DFT results

r2SCAN gives C1 O4 Tl4 (space group No. 8) a net spin moment of 0.00 μB per atom. r2SCAN+rVV10 gives Bi4 Se5 (space group No. 123) a calculated density of 7.89 g/cc, an energy relative to competing phases of 209 meV/atom, a cohesive energy per atom of 2.83 eV per atom and an electronic density of states at the Fermi level N(EF) of 0.61 per eV per atom. HSE06 predicts that Cu1 K3 Sb2 (space group No. 4) has a theoretical minimum direct energy gap of 1.26 eV and a theoretical Eg^SOC of 1.22 eV. r2SCAN gives Co2 Mn1 W1 (space group No. 11) a heat of formation of 0.14 eV per atom. r2SCAN+rVV10 gives As5 La3 Mo1 (space group No. 90) a net spin moment of 0.00 μB per atom. r2SCAN predicts that the (201) facet of La1 Nb2 O6 (space group No. 62) has a surface energy per unit area of 0.97 J m-2. r2SCAN predicts that the (101̄) facet of Al2 O5 Si1 (space group No. 15) has a surface energy per unit area of 1.55 J m-2. r2SCAN+U+rVV10 predicts that FeSb3O6 (space group P21/c) has a heat of formation of -1.50 eV per atom. r2SCAN gives Cs3 Ge1 H3 K2 N2 O3 (space group No. 7) a heat of formation of -1.03 eV per atom. r2SCAN+rVV10 predicts that Se3 Sn1 (space group No. 164) has a heat of formation of -0.28 eV per atom. r2SCAN gives D022 MoNi₃ (space group No. 139) a net spin moment of 0.00 μB per atom. r2SCAN predicts that sodium alanate (NaAlH₄) (space group No. 74) (remark: the crystal is unstable) has a decomposition energy per H₂ released of 0.15 eV per molecule. r2SCAN gives the (0001) facet of Mn3 Nb2 V1 (space group No. 166) a surface energy per unit area of 2.54 J m-2. r2SCAN gives C1 Mg1 N2 Zr2 (space group No. 160) a calculated density of 5.29 g/cc, an energy relative to competing phases of 107 meV/atom and a cohesive energy per atom of 6.35 eV per atom. r2SCAN+rVV10 predicts that In1 Pt1 S4 (space group No. 2) has a heat of formation of -0.48 eV per atom. r2SCAN gives Si2 Y5 (space group No. 12) (nonmagnetic calculation) a heat of formation of -0.54 eV per atom. r2SCAN gives B7 H36 P7 Si6 (space group No. 5) a heat of formation of -0.10 eV per atom. r2SCAN predicts that Ni3Pt2Cu3 (space group R-3m) has a heat of formation of -0.09 eV per atom. r2SCAN predicts that the (101) facet of Ir1 Mn2 Pt1 (space group No. 123) has a surface energy per unit area of 2.35 J m-2. r2SCAN predicts that HfMoFe5Al3 (space group C2/m) has a maximum local moment m_max of 2.28 μB, a μ_0M_s of 0.00 T and an absolute value of the spin polarization at EF of 0.00 %. r2SCAN+rVV10 predicts that bismuth sulfoiodide (BiSI) (space group No. 156) has a heat of formation of -0.46 eV per atom. Experimentally, BiSI (Pnma) has a formation enthalpy of -120 kJ/mol, or -0.42 eV per atom (at 298 K, by electromotive force measurements). r2SCAN predicts that Mo3 N6 Y2 (space group No. 60) has a V/N of 11.8 Å³/atom. r2SCAN+rVV10 predicts that La2 O5 Sn1 (space group No. 164) has a V/N of 15.1 Å³/atom. r2SCAN+U predicts that Fe2W2O9 (space group Cmc21) has a bulk modulus of 38 GPa.